{"compound": "Sc2Fe3Ir", "space_group": "R-3m", "system": "spins parallel", "method": "r²SCAN", "average DOS within approximately ±0.2 eV of the Fermi level [states/eV per atom]": 0.387, "electron spin polarization in an energy window around E_F [%]": -16.56, "maximum spin magnetic moment on a single atom [μB]": 2.734}
{"compound": "TaW7", "space_group": "C2/m", "method": "TM", "average DOS within approximately ±0.2 eV of the Fermi level [states/eV per atom]": 0.361}
{"compound": "LiIr2AgO6", "space_group": "R3", "method": "LDA", "average DOS within approximately ±0.2 eV of the Fermi level [states/eV per atom]": 0.624}
{"compound": "Mn8Sn", "space_group": "I4/mmm", "method": "HSE", "average DOS within approximately ±0.2 eV of the Fermi level [states/eV per atom]": 0.453}
{"compound": "Sr2RuAlO6", "space_group": "Fm-3m", "system": "(001) in-plane biaxial strain of -1%", "method": "GGA-PBEsol", "remark": "not the ground state", "average DOS within approximately ±0.2 eV of the Fermi level [states/eV per atom]": 0.325, "electron spin polarization in an energy window around E_F [%]": 9.66, "maximum spin magnetic moment on a single atom [μB]": 1.155, "total energy per atom referenced to zero strain [meV atom⁻¹]": 2.628, "average in-plane normal stress (+ tensile, − compressive) [GPa]": -3.538}
{"compound": "Fe2AlB2 MAB phase", "system": "uniaxially strained by +3.6% along [100]", "experiment": "unstrained Fe2AlB2 (Cmmm): ordered moment 1.19 μB (powder, for Fe, 2 K, saturation magnetization per Fe atom)", "method": "SCAN", "average DOS within approximately ±0.2 eV of the Fermi level [states/eV per atom]": 0.176, "electron spin polarization in an energy window around E_F [%]": 38.29, "maximum spin magnetic moment on a single atom [μB]": 1.591}
{"compound": "gamma-molybdenum monocarbide", "space_group": "P-6m2", "method": "HSE", "average DOS within approximately ±0.2 eV of the Fermi level [states/eV per atom]": 0.148}
{"compound": "Ti2Ni4ZnAl", "space_group": "P-3m1", "system": "uniaxially strained by -2.4% along [1-100]", "method": "BEEF-vdW", "average DOS within approximately ±0.2 eV of the Fermi level [states/eV per atom]": 0.822, "total energy per atom referenced to zero strain [meV atom⁻¹]": 4.055, "uniaxial tensile stress (negative in compression) [GPa]": -3.893}
{"compound": "BaSrPt2Sn6", "space_group": "Amm2", "method": "TM", "remark": "doubtful", "average DOS within approximately ±0.2 eV of the Fermi level [states/eV per atom]": 0.412}
{"compound": "Zr4AlN5", "space_group": "R-3m", "method": "SOGGA", "average DOS within approximately ±0.2 eV of the Fermi level [states/eV per atom]": 0.238}
{"compound": "TaAl", "space_group": "Pm-3m", "method": "optB88-vdW", "average DOS within approximately ±0.2 eV of the Fermi level [states/eV per atom]": 0.949}
{"compound": "A15 V3Au", "space_group": "Pm-3n", "system": "+1% uniaxial strain along [001], other dimensions held", "method": "HSE", "average DOS within approximately ±0.2 eV of the Fermi level [states/eV per atom]": 0.595}
{"compound": "CoAu4Ni2Cu", "space_group": "P4mm", "method": "r²SCAN", "average DOS within approximately ±0.2 eV of the Fermi level [states/eV per atom]": 0.816, "electron spin polarization in an energy window around E_F [%]": -65.22, "maximum spin magnetic moment on a single atom [μB]": 2.122}
{"compound": "TiMo5Ge2", "space_group": "P-4m2", "system": "at 4 GPa", "method": "GGA-PBEsol", "average DOS within approximately ±0.2 eV of the Fermi level [states/eV per atom]": 0.454}
{"compound": "Dy2CuO4", "space_group": "I4/mmm", "method": "GGA-PBEsol", "average DOS within approximately ±0.2 eV of the Fermi level [states/eV per atom]": 2.187, "electron spin polarization in an energy window around E_F [%]": -96.33, "maximum spin magnetic moment on a single atom [μB]": 4.870}
{"compound": "RuIrCo", "space_group": "P3m1", "system": "at 8 GPa", "method": "optB88-vdW", "average DOS within approximately ±0.2 eV of the Fermi level [states/eV per atom]": 1.081, "electron spin polarization in an energy window around E_F [%]": 3.65, "maximum spin magnetic moment on a single atom [μB]": 1.321}
{"compound": "Y2Re2CSi2", "space_group": "C2/m", "system": "at 3 GPa", "method": "GGA-PBEsol", "average DOS within approximately ±0.2 eV of the Fermi level [states/eV per atom]": 0.533}
{"compound": "V5Ru3", "space_group": "P4/mmm", "system": "+1.5% biaxial strain in the (001) plane", "method": "r2SCAN+SOC", "average DOS within approximately ±0.2 eV of the Fermi level [states/eV per atom]": 1.073, "total energy per atom referenced to zero strain [meV atom⁻¹]": 8.210, "average in-plane normal stress (+ tensile, − compressive) [GPa]": 6.673}
{"compound": "Fe4STe3", "space_group": "P4mm", "method": "MGGAC", "average DOS within approximately ±0.2 eV of the Fermi level [states/eV per atom]": 0.726, "electron spin polarization in an energy window around E_F [%]": -0.25, "maximum spin magnetic moment on a single atom [μB]": 2.751}
{"compound": "RbIn2TiCl6", "space_group": "R3", "system": "-0.75% biaxial strain in the (0001) plane", "method": "GGA-PBEsol", "average DOS within approximately ±0.2 eV of the Fermi level [states/eV per atom]": 0.660, "electron spin polarization in an energy window around E_F [%]": 100, "maximum spin magnetic moment on a single atom [μB]": 0.873, "total energy per atom referenced to zero strain [meV atom⁻¹]": 0.213, "average in-plane normal stress (+ tensile, − compressive) [GPa]": -0.164}
{"compound": "PdSn4", "space_group": "Ccce", "method": "GGA-PBEsol", "remark": "doubtful", "average DOS within approximately ±0.2 eV of the Fermi level [states/eV per atom]": 0.399}
{"compound": "LiPt4PdSb", "space_group": "P4/mmm", "method": "HSE12s", "average DOS within approximately ±0.2 eV of the Fermi level [states/eV per atom]": 0.380}
{"compound": "PdAu3Sn6", "space_group": "P3m1", "system": "biaxially strained by -2.4% in the (0001) plane, cell otherwise fixed", "method": "r²SCAN", "remark": "doubtful: the average over energy may be far from the value at the Fermi level itself, and can even change the other way", "average DOS within approximately ±0.2 eV of the Fermi level [states/eV per atom]": 0.381}
{"compound": "Ru2Co2Cu", "space_group": "I4mm", "method": "rVV10", "average DOS within approximately ±0.2 eV of the Fermi level [states/eV per atom]": 1.281, "electron spin polarization in an energy window around E_F [%]": 7.06, "maximum spin magnetic moment on a single atom [μB]": 0.502}
{"compound": "nickel diselenide", "space_group": "C2/m", "system": "(001) in-plane biaxial strain of +1.2%", "method": "HSE12", "average DOS within approximately ±0.2 eV of the Fermi level [states/eV per atom]": 0.371}
{"compound": "Pd5Ag", "space_group": "C2/m", "method": "r2SCAN+SOC", "average DOS within approximately ±0.2 eV of the Fermi level [states/eV per atom]": 1.582}
{"compound": "ruthenium monosilicide", "space_group": "P21/c", "method": "MS2", "average DOS within approximately ±0.2 eV of the Fermi level [states/eV per atom]": 0.450}
{"compound": "WNi5Al4", "space_group": "P4/mmm", "system": "(001) in-plane biaxial strain of -3%", "method": "r²SCAN", "average DOS within approximately ±0.2 eV of the Fermi level [states/eV per atom]": 0.563, "average in-plane normal stress (+ tensile, − compressive) [GPa]": -5.260}
{"compound": "MnPtPdCu", "space_group": "F-43m", "method": "GGA-PBEsol", "remark": "not the ground state", "average DOS within approximately ±0.2 eV of the Fermi level [states/eV per atom]": 0.372, "average band velocity magnitude at E_F [10⁵ m/s]": 4.473, "electron spin polarization in an energy window around E_F [%]": 37.64, "polycrystalline shear modulus in the Voigt-Reuss-Hill approximation [GPa]": 51.99, "Young's modulus (Voigt–Reuss–Hill average) [GPa]": 142.8, "elastic constant C11 [GPa]": 203.8}
{"compound": "V5MnSi2", "space_group": "P-4m2", "system": "uniaxially strained by +1.5% along [001]", "method": "r²SCAN", "average DOS within approximately ±0.2 eV of the Fermi level [states/eV per atom]": 0.614, "total energy per atom referenced to zero strain [meV atom⁻¹]": 3.510, "uniaxial tensile stress (negative in compression) [GPa]": 6.094}
{"compound": "LiYbRhSb", "space_group": "F-43m", "method": "HSE", "remark": "4f moments left out", "average DOS within approximately ±0.2 eV of the Fermi level [states/eV per atom]": 0.459, "maximum spin magnetic moment on a single atom [μB]": 0.002}
{"compound": "Fe3Ir", "space_group": "P4/mmm", "method": "r²SCAN", "average DOS within approximately ±0.2 eV of the Fermi level [states/eV per atom]": 0.324, "average band velocity magnitude at E_F [10⁵ m/s]": 5.087, "electron spin polarization in an energy window around E_F [%]": -21.52, "maximum spin magnetic moment on a single atom [μB]": 3.133}